{"compound": "RbTm5S8", "space_group": "C2/m", "method": "DD-r2SCANH", "remark": "4f levels left out", "theoretical energy band gap [eV]": 3.7}
{"compound": "AuClLi2O4Sc2", "space_group": "R-3m, no. 166", "method": "r2SCAN", "bulk modulus B_0 [GPa]": 101}
{"compound": "Hf3SiO8", "space_group": "I-42m", "method": "r2SCAN+rVV10", "magnetic moment [μ_B/atom]": 0.0}
{"compound": "AgAu3O8Sc4", "space_group": "P63/mmc, no. 194", "method": "r2SCAN with spin-orbit coupling", "r2SCAN Rashba fraction of the CBM spin texture [%]": 0.00, "valley splitting energy at the top of the valence band with the r2SCAN meta-GGA [meV]": 0.000}
{"compound": "FeNi8Ga3", "space_group": "P4/mmm", "method": "r2SCAN", "ΔE_f [eV atom⁻¹]": -0.3}
{"compound": "CuDyO2", "space_group": "R-3m, no. 166", "method": "HSE06", "remark": "4f moments left out", "magnetic moment [μ_B/atom]": 0.0}
{"compound": "In15Se14", "space_group": "R-3, no. 148", "method": "r2SCAN+rVV10", "density ρ [g cm⁻³]": 5.26, "formation energy with respect to competing phases [meV/atom]": 56, "cohesive energy [eV atom⁻¹]": 3.25, "density of states at the Fermi energy [per eV per atom]": 0.21}
{"compound": "BaBe13", "space_group": "Fm-3c, no. 226", "system": "face: (1 0 0)", "method": "r2SCAN", "Wulff-averaged surface energy [J m⁻²]": 1.43, "surface area fraction of the dominant form on the equilibrium crystal shape [%]": 68, "equilibrium morphology flatness": 1, "elongation of the Wulff shape": 1, "sphericity of the equilibrium crystal shape": 0.90, "formation energy of a 5 nm nanoparticle [eV atom⁻¹]": 0.162}
{"compound": "Hf15O48PdZn16", "space_group": "R3, no. 146", "method": "HSE06", "theoretical energy gap including spin-orbit interaction [eV]": 3.78, "density ρ [g cm⁻³]": 8.29, "formation energy with respect to competing phases [meV/atom]": 79}
{"compound": "Cu5U", "space_group": "F-43m, no. 216", "method": "r2SCAN", "magnetic moment [μ_B/atom]": 0.0}
{"compound": "CoRh2", "space_group": "P-62m, no. 189", "method": "r2SCAN", "ΔE_f [eV atom⁻¹]": 0.0}
{"compound": "CdTa3", "space_group": "C2/m, no. 12", "system": "(001) surface, slab: large", "method": "RPBE", "DFT-RPBE adsorption energy E_ads of O [eV]": 1.39}
{"compound": "GeS", "space_group": "P42/n, no. 86", "method": "HSE06", "theoretical direct band gap [eV]": 1.77, "theoretical energy gap including spin-orbit interaction [eV]": 1.60, "measured": "GeS (Pnma): smallest direct gap 1.6 eV (single crystal, room-temperature absorption), band gap 1.6 eV"}
{"compound": "AuC2HgTaTi2", "space_group": "P2/m, no. 10", "method": "PBEsol", "G [GPa]": 80, "E [GPa]": 209}
{"compound": "K2Pb2Te3", "space_group": "I213", "method": "HSE06", "theoretical energy band gap [eV]": 1.4}
{"compound": "Pd6SnY", "space_group": "Fm-3m, no. 225", "method": "PBEsol", "ΔE_f [eV atom⁻¹]": -0.7}
{"compound": "GaIr2Li2Zn3", "space_group": "Pn-3m, no. 224", "system": "(221) surface", "method": "r2SCAN", "surface energy γ [J m⁻²]": 1.3}
{"compound": "Ge3H6O4RuSr12", "space_group": "Im-3, no. 204", "system": "(310) surface", "method": "r2SCAN", "remark": "may be polar", "surface energy γ [J m⁻²]": 0.9}
{"compound": "K7Ga9S16", "space_group": "P1", "method": "HSE06", "theoretical energy band gap [eV]": 3.5}
{"compound": "CsRh28Te4", "space_group": "P4/mmm", "method": "r2SCAN", "cell volume per atom [Å³/atom]": 18}
{"compound": "Rh3GaSb", "space_group": "Pnma", "method": "r2SCAN", "density ρ [g cm⁻³]": 10.22, "formation energy with respect to competing phases [meV/atom]": 74, "cohesive energy [eV atom⁻¹]": 4.76, "density of states at the Fermi energy [per eV per atom]": 0.46}
{"compound": "Be3Se4Zn", "space_group": "I-42m, no. 121", "method": "HSE06", "theoretical direct band gap [eV]": 3.52}
{"compound": "CTe6Zr8", "space_group": "C2/m, no. 12", "system": "without spin polarization", "method": "r2SCAN", "density ρ [g cm⁻³]": 6.44, "cohesive energy [eV atom⁻¹]": 5.38, "density of states at the Fermi energy [per eV per atom]": 0.564}
{"compound": "BF7Sn2", "space_group": "Pnma, no. 62", "method": "r2SCAN", "density ρ [g cm⁻³]": 3.93, "formation energy with respect to competing phases [meV/atom]": -11, "cohesive energy [eV atom⁻¹]": 4.59}